With LDA, we obtain for ordered Na₁.₂₅Li₀.₇₅O in P4̄3m, #215 an average ε∞ of 2.999, a direction-averaged n(0) of 1.732 and a signed birefringence (nε − nω) of 0.000.
With PET-MAD-S 1.6+D3(BJ) (machine-learned potential), we obtain for Al1 H4 Na1 in Cmcm, #63 a mean atomic volume of 12.6 Å³/atom. In the lab, Al1 H4 Na1 (I41/a) shows a volume of 11.92 Å³/atom (diffraction).
Calculations on Bi1 Li2 Na1 in R3m, #160 with SG4 yield a frequency of the lowest Γ-point optical mode (negative values denote imaginary frequencies) of 105.0 cm-1.
With PET-OMAD-S (machine-learned potential), we obtain for Pb5 S1 Se2 Te2 in R3m, #160 (remark: without LO-TO splitting) a highest phonon wavenumber at q = 0 (without LO–TO splitting) of 192 cm-1.
Calculations on Al4 Ge1 Ir5 in P4/mmm, #123 (+2% uniaxial strain along [110], other dimensions held) with HISS (remark: doubtful) yield a density of electronic states g(E) within roughly 0.2 eV on either side of the Fermi level of 0.189 states/eV per atom.
With LDA, we obtain for As1 B4 P1 Sb2 in I4̄2m, #121 (+3% biaxial strain in the (001) plane, other dimensions held) a strain energy of 24.44 meV/atom and an average of the two in-plane principal stresses (tension taken as positive) of 8.303 GPa.
Calculations on double perovskite Ba₂ScSbO₆ with r2SCAN yield a ΔHf of -2.96 eV per atom.
With PET-OMAD-S (machine-learned potential), we obtain for In2 S2 Sn1 Te3 in P1, #1 a Debye temperature ΘD from the average sound velocity of 127.9 K.
With PBEsol, we obtain for C1 Hf2 N3 Ta2 in P4mm, #99 an incompressibility of 307 GPa.
Calculations on La2 O6 Sr1 Zr1 in R3̄, #148 with PBEsol (remark: without LO-TO splitting) yield a highest phonon wavenumber at q = 0 (without LO–TO splitting) of 644 cm-1.
With r2SCAN, we obtain for Ba2Cu2STeSe in Cm an average distance from Se to its 3 nearest neighbors of 2.539 angstrom and an average distance from Te to its 3 nearest neighbors of 2.695 angstrom.
Calculations on Al1 Mg1 Zn1 in P6̄2m, #189 with r2SCAN yield a ΔHf of -0.07 eV per atom.
With HSE06, we obtain for Ca4OS3 in Pmn21 a calculated energy band gap of 3.92 eV.
With Stillinger-Weber (force field), we obtain for ordered Hg₀.₂Zn₀.₈Te in Imm2, #44 an incompressibility of 50 GPa.
Calculations on Mo2 W5 in R3̄m, #166 (on the lattice of Ti2W5) with PBEsol yield a ρph(300 K) in the ab plane of 5.828 μΩ-cm, an e-ph resistivity at room temperature (I ∥ c) of 5.397 μΩ-cm, a λe-ph of 0.304 and an electronic mean free path ℓ at room temperature of 15.38 nm.
Calculations on Ag1 Ni1 Y1 in Imma, #74 with r2SCAN yield a ΔHf of -0.18 eV per atom.
Calculations on SrTiF5 in C2/c (at 6 GPa) with PET-OMat-S (machine-learned potential) (remark: without LO-TO splitting) yield a highest phonon wavenumber at q = 0 (without LO–TO splitting) of 597 cm-1.
With LDA, we obtain for CsCaI3 in Cmcm (remark: doubtful: it includes the strain energy of another functional's geometry) a ΔHf of -1.93 eV per atom.
Calculations on In1 O4 Sb1 in Cmcm, #63 (on the lattice of InAsO4) with r2SCAN yield a calculated Eg^dir of 1.645 eV.
With Stillinger-Weber (force field), we obtain for Hg4 S1 Se1 Te2 in I4̄2m, #121 a mean atomic volume of 30.0 Å³/atom.
Calculations on BeCdZn2Se4 in Pmm2 with PET-OMat-S (machine-learned potential) yield a ΔHf of -0.67 eV per atom.
Calculations on Sc2 Zn1 Zr1 in P4/mmm, #123 with PET-MAD-S 1.6 (machine-learned potential) yield an incompressibility of 65 GPa.
With r2SCAN, we obtain for Gd1 In1 Ni4 in F4̄3m, #216 (remark: without LO-TO splitting) a highest phonon wavenumber at q = 0 (without LO–TO splitting) of 286 cm-1.
Calculations on ordered Zr₀.₂₅Ti₀.₇₅Si in Cm, #8 (-2% uniaxial strain along [100]) with WC yield a density of electronic states g(E) within roughly 0.2 eV on either side of the Fermi level of 0.394 states/eV per atom, a strain energy of 3.301 meV/atom and a uniaxial stress (+ tensile, − compressive) of -3.319 GPa.
Calculations on Ga3 Hf2 N3 Zr4 in P1, #1 with PET-OMAD-S (machine-learned potential) yield a Voigt–Reuss–Hill shear modulus of 81.24 GPa, a Young's modulus (Voigt–Reuss–Hill average) of 204.5 GPa, a maximum zone-centre vibrational frequency of the computational cell of 538.6 cm-1, an E_mix (ref. Hf₂GaN and Zr₂GaN, both R3m) of -2.968 meV/atom, a Voigt-Reuss-Hill Poisson ratio ν_VRH of 0.259 and an isotropic aggregate VP of 5.373 km/s.
Calculations on Cd2 Hg1 S3 in I4̄m2, #119 with HSE06 yield a calculated energy band gap of 1.49 eV.
Calculations on hexagonal Gd2O3 in P-3m1 with HISS yield a frequency of the lowest Γ-point optical mode (negative values denote imaginary frequencies) of 107.5 cm-1.
Calculations on SnGe4C in I-4m2 (+1.5% biaxial strain in the (001) plane, other dimensions held) with r2SCAN (remark: doubtful: the average over energy may be far from the value at the Fermi level itself, and can even change the other way) yield a density of electronic states g(E) within roughly 0.2 eV on either side of the Fermi level of 0.171 states/eV per atom.
Calculations on In1 Mg1 Pd1 Sc1 in F4̄3m, #216 with PET-MAD-S 1.6 (machine-learned potential) yield a Voigt–Reuss–Hill shear modulus of 32.12 GPa, a Young's modulus (Voigt–Reuss–Hill average) of 84.84 GPa, a C11 of 100.2 GPa, a C12 of 68.13 GPa, a C44 of 51.04 GPa and a Voigt-Reuss-Hill Poisson ratio ν_VRH of 0.321.
With r2SCAN, we obtain for C2 Hf1 Zr2 in R3̄m, #166 a ρ_calc of 8.292 g/cm³, a mean nearest-neighbour (NN) spacing of 2.285 angstrom, a unit-cell parameter a of 3.319 angstrom, a cell parameter along the c axis of 24.25 angstrom and an average distance from the Zr site to its 3 nearest neighbors of 2.268 angstrom.
Calculations on Ag1 Au3 Zn2 in P4/mmm, #123 with MACE-MPA-0 (machine-learned potential) yield an incompressibility of 106 GPa.
With TM, we obtain for Fe3 Ga1 Si2 in P6/mmm, #191 (-1.6% biaxial strain in the (0001) plane) a net spin moment of 0.00 μB per atom.